| Crystal | Space group | System | experimental value | Functional | Result |
|---|---|---|---|---|---|
| SiH3(OH) | Cc | - | - | r²SCAN+D4 | density 1.21 g/cm³; energy above competing phases 172 meV/atom |
| Na6Li3As | Pmmn | - | - | DFT-PBE | volume 28.4 Å³ per atom |
| Pd2HgIn | Fm-3m, No. 225 | - | - | DFT (r2SCAN) | volume 17.4 Å³ per atom |
| Rb2OsF6 | P-3m1, No. 164 | - | - | r²SCAN+rVV10 | formation energy -2.56 eV per atom |
| Li3CrSb2 | I-42d, No. 122 | - | - | DFT-PBE | magnetic moment 0.50 μB per atom |
| vacancy-ordered double perovskite cesium hexabromoplatinate | - | - | - | rev-vdW-DF2 | magnetic moment 0.00 μB per atom |
| Rb2Ni2(SeO3)3 | R3m | - | - | r²SCAN+U | volume 14.9 Å³ per atom |
| Mn2Fe3NiAs2 | Amm2, No. 38 | - | - | DFT (r2SCAN) | formation energy -0.21 eV per atom |
| Ba2HgH6 | Fm-3m, No. 225 | - | - | DFT (r2SCAN) | volume 15.3 Å³ per atom |
| ZnVO3 | I4mm, No. 107 | - | - | DFT (r2SCAN) | magnetic moment 0.00 μB per atom |
| Mg2NiCo2O5 | P-1, No. 2 | element: Co | - | PBEsol+U+V (U and V by linear response) | largest moment of an atom by PBEsol+U+V 2.62 μB |
| potassium hexafluorobromate | R-3m, No. 166 | - | - | PBE0 | calculated least direct gap 6.04 eV; density 2.98 g/cm³; energy above competing phases -19 meV/atom |
| Hg-1234 (Ba2Ca3Cu4HgO10) | - | - | - | DFT (r2SCAN) | density 5.91 g/cm³; energy above competing phases 2 meV/atom; cohesive energy 4.67 eV/atom |
| LiAuI4 | P21/c | - | - | HSE06+D3 | formation energy -0.47 eV per atom |
| Ti3CuP2 | P-4m2 | - | - | DFT (r2SCAN) | density 5.29 g/cm³; energy above competing phases 136 meV/atom; cohesive energy 5.04 eV/atom; states at Fermi level 0.60 per eV per atom |
| LuReMn | Imma, No. 74 | - | - | DFT (r2SCAN) | volume 17.3 Å³ per atom |
| α-titanium tribromide | - | - | volume = 28.21 Å³/atom (diffraction) | r²SCAN+rVV10 | volume 28.0 Å³ per atom |
| cesium aluminate | Fd-3m, No. 227 | - | - | DFT-PBE | formation energy -2.49 eV per atom |
| B2SO6 | P43212, No. 96 | - | - | PBE0 | magnetic moment 0.00 μB per atom |
| TlNp2O6 | P4/nmm, No. 129 | - | - | DFT (r2SCAN) | largest atomic moment 1.60 μB; magnetisation 0.00 T; lead of parallel spins over the best other order -5 meV per magnetic atom |
| Bi2MnO3F3 | P-1, No. 2 | - | - | r²SCAN+rVV10 | calculated band gap 0.42 eV |
| MgB2C4 | Cmcm | - | - | DFT (r2SCAN) | formation energy 0.34 eV per atom |
| CaVSiO5 | Cc, No. 9 | - | - | DFT (r2SCAN) | largest atomic moment 0.73 μB; magnetisation 0.00 T; lead of parallel spins over the best other order -1 meV per magnetic atom |
| HfFe5 | F-43m | - | - | DFT (r2SCAN) | formation energy -0.13 eV per atom |
| KMn4AsSe3 | I4mm, No. 107 | - | - | r²SCAN+rVV10 | magnetic moment 0.00 μB per atom |
| LiSiBO4 | I-4, No. 82 | - | - | G0W0 with the Bethe-Salpeter equation (from r²SCAN) | energy of the lowest direct exciton by G0W0 and the Bethe-Salpeter equation 9.60 eV; calculated binding energy of the exciton that the optical gap counts 1.23 eV |
| rubidium dibromoiodide | Pnma, No. 62 | - | - | r²SCAN+rVV10 | calculated least direct gap 2.34 eV |
| HB3O4 | I212121, No. 24 | - | - | DFT (r2SCAN) | formation energy -2.07 eV per atom |
| Li2PdIn | F-43m, No. 216 | - | - | DFT (r2SCAN) | density 6.08 g/cm³; energy above competing phases -54 meV/atom; cohesive energy 2.93 eV/atom; states at Fermi level 0.35 per eV per atom |
| CaCoV2O5 | C2221, No. 20 | - | - | r²SCAN+U | largest atomic moment 2.53 μB; magnetisation 0.00 T; lead of parallel spins over the best other order -4 meV per magnetic atom |
| LuBeGa | P63/mmc | - | - | DFT (r2SCAN) | shear modulus 75.9 GPa; Young's modulus 178 GPa |
| LiCu2As2 | I4/mmm, No. 139 | - | - | r²SCAN+rVV10 | density 5.79 g/cm³; energy above competing phases 25 meV/atom; cohesive energy 3.43 eV/atom; states at Fermi level 0.20 per eV per atom |